DFT results

We ran PBE+D3 on an ultrathin sheet of arsenic triselenide (P2_1/c) (2 layers) and found that its ionization potential (IP) is 5.12 eV. We ran LDA on the (0 0 1) surface plane of CoCu2 intermetallic (I4/mmm) (11.0 Å film) (remark: doubtful: it includes the strain energy of another functional's geometry) and found that its surface energy σ is 2.01 J/m². When the (0 1 0) surface plane of Ti3MoN2 (titanium molybdenum nitride) (Imm2) (6.2 Å film) is calculated with r2SCAN, the density of electronic states g(E) within roughly 0.2 eV on either side of the Fermi level is 0.821 states/eV per atom. We ran PBEsol on La4Sn3 intermetallic (I-43d) and found that its density of electronic states g(E) within roughly 0.4 eV on either side of the Fermi level is 0.699 states/eV per atom. We ran PBE0@PBE on the rock-salt rubidium bromide (1 1 0) surface (Fm-3m) (12.4 Å film) and found that its theoretical lowest direct band-gap energy E_dir is 5.583 eV. In experiments on bulk RbBr (rocksalt, Fm-3m), the band gap is 7.4 eV. We ran PBE on a (10-10)-oriented film of ordered Ga0.5Al0.5 (about 8 Å thick ({211} on the underlying cubic axes)) and found that its WF is 4.13 eV. When Ag3Cu3In2 intermetallic (Pmm2) is calculated with PBEsol, the lattice parameter a is 3.720 Å, the cell parameter along the b axis is 4.115 Å and the length of lattice vector c is 8.206 Å. We ran HSEsol on substitutional lanthanum on the indium site (site 1 of 3) in ScIn3O6 (scandium indium oxide) (R3) (1 in 9) and found that its theoretical widest gap in the density of states around EF is 3.271 eV and its theoretical energy of the lowest unoccupied state relative to the highest occupied state is 3.271 eV. When a neutral Cd vacancy (site 3 of 3) in Cd3HgZn2Se6 (P3m1) (36-atom cell) is calculated with PBE (remark: doubtful), the theoretical widest gap in the density of states around EF is 0.293 eV. We ran PBEsol on substitutional lead on the aluminum site in aluminum nitride (R3m) (under +2.25% of biaxial strain in the (111) plane, 1 in 16) and found that its total magnetization of the cell is 0.967 μ_B and its max. atomic spin moment ms is 0.141 μ_B. We ran GFN1-xTB (tight binding) on As substituting for Se (site 1 of 2) in 3R-MoSe2 (R3m) (under -0.75% of biaxial strain in the (0001) plane, 1 in 24) and found that its theoretical widest gap in the density of states around EF is 0.834 eV and its theoretical energy of the lowest unoccupied state relative to the highest occupied state is 0.000 eV. In the lab, MoSe2 (3-layer polytype, R3m) shows an optical gap of 1.4 eV (nanostructure, 2 layers, 4 K, photoluminescence). We ran PBE on the (1 0 0) surface plane of LaCuAl3 intermetallic (I4mm) (8.6 Å film) and found that its ⟨dNN⟩ is 2.633 Å, its film thickness (nucleus to nucleus) is 6.713 Å and its minimum interatomic distance is 2.403 Å.